MgHfPt2Sb2 in #122 was studied in HISS, where its calculated smallest valence-to-conduction band gap at the same k-point equals 0.356 eV and its direction-averaged hole mass m_h (harmonic mean) equals 0.111 mₑ.

Cd2Zn3S3Se2 in #160 was studied in HSEsol, where its calculated smallest valence-to-conduction band gap at the same k-point equals 1.586 eV.

Within r2SCAN meta-GGA, the (100) surface of MgAg2TiS4 in I-4 (11.3 Å film) is found to have a calculated smallest valence-to-conduction band gap at the same k-point of 1.466 eV.

Within r2SCAN+D3(BJ), a nanosheet of silicon monotelluride in #5 (2-layer stack) is found to have a calculated smallest valence-to-conduction band gap at the same k-point of 0.872 eV.

Within HSE06 hybrid DFT, the (100) surface of stannite Cu2HgGeTe4 in #121 (6.1-Å-thick slab) is found to have a calculated smallest valence-to-conduction band gap at the same k-point of 1.198 eV.

The (010) surface of CuCd2GaS4 in #8 (5.8-Å-thick slab) was studied in HSE06 hybrid DFT, where its calculated smallest valence-to-conduction band gap at the same k-point equals 1.999 eV.

Within SG4, the (010) surface of MgSnZn2O4 in #8 (5.0-Å-thick slab) is found to have a calculated smallest valence-to-conduction band gap at the same k-point of 2.134 eV.

In experiments on Mo0.8W0.2S2 (alloy, P63/mmc), the optical gap is 1.82 eV (monolayer, PL emission energy, photoluminescence). Within HSE12, WMo4S10 in Cm is found to have a calculated smallest valence-to-conduction band gap at the same k-point of 2.145 eV and a direction-averaged hole mass m_h (harmonic mean) of 0.638 mₑ.

In experiments on bulk SiO2 (P42/mnm), the optical gap is 8.75 eV (single crystal, 290 K, optical absorption threshold). Within HSE06 hybrid DFT, the (101) surface of α-cristobalite silicon(IV) oxide (8.2-Å-thick slab) is found to have a calculated smallest valence-to-conduction band gap at the same k-point of 7.120 eV.

Cd2SSe in #59 was studied in HSE06 hybrid DFT, where its calculated smallest valence-to-conduction band gap at the same k-point equals 0.805 eV.

Within optB88-vdW, the (111) surface of lithium hexahydridoplatinate(IV) in #225 (7.6-Å-thick slab) is found to have a calculated smallest valence-to-conduction band gap at the same k-point of 3.916 eV.

The (11-20) surface of SrHOBr in P63mc (4.1 Å film) was studied in WC, where its calculated smallest valence-to-conduction band gap at the same k-point equals 4.715 eV.

The (11-20) surface of Mg2CdHgSe4 in #156 (6.4-Å-thick slab) was studied in GGA-PBEsol, where its calculated smallest valence-to-conduction band gap at the same k-point equals 1.847 eV.

The (11-20) surface of K4CdBi2 in #166 (12.2-Å-thick slab) was studied in N12-SX, where its calculated smallest valence-to-conduction band gap at the same k-point equals 0.837 eV.

Within HSE06 hybrid DFT, the (110) surface of InGaNAs in #26 (16.4-Å-thick slab) is found to have a calculated smallest valence-to-conduction band gap at the same k-point of 0.999 eV.

Pb3Sn2Se2Te3 in #160 was studied in HSEsol, where its calculated smallest valence-to-conduction band gap at the same k-point equals 0.548 eV.

MgHg2Zn2Te5 in R3m was studied in HSE06 hybrid DFT, where its calculated smallest valence-to-conduction band gap at the same k-point equals 1.034 eV.

As measured, Li3TaO4 (alloy, Fm-3m) has a smallest direct gap of 4.95 eV (diffuse reflectance). trilithium tantalate in #12 was studied in HISS+SOC, where its calculated smallest valence-to-conduction band gap at the same k-point equals 5.199 eV.

Within HSE06 hybrid DFT, La2GeI2 in #166 is found to have a calculated smallest valence-to-conduction band gap at the same k-point of 0.776 eV.

Within HISS, the (100) surface of Cu2InAlTe4 in #121 (15.2-Å-thick slab) is found to have a calculated smallest valence-to-conduction band gap at the same k-point of 1.597 eV.

Measurements on bulk AgGaS2 (I-42d) find a band gap of 2.73 eV. Within r2SCAN meta-GGA, the (100) surface of AGS in #31 (5.8-Å-thick slab) is found to have a calculated smallest valence-to-conduction band gap at the same k-point of 2.092 eV.

The (010) surface of HfNiGe in #62 (3.8-Å-thick slab) was studied in HSE06 hybrid DFT (remark: doubtful), where its calculated smallest valence-to-conduction band gap at the same k-point equals 0.546 eV.

The (11-20) surface of CdAlSbSe in #160 (10.8-Å-thick slab) was studied in HSE12s, where its calculated smallest valence-to-conduction band gap at the same k-point equals 1.891 eV.

CaAgF3 in #161 was studied in HSE06 hybrid DFT, where its calculated smallest valence-to-conduction band gap at the same k-point equals 4.431 eV.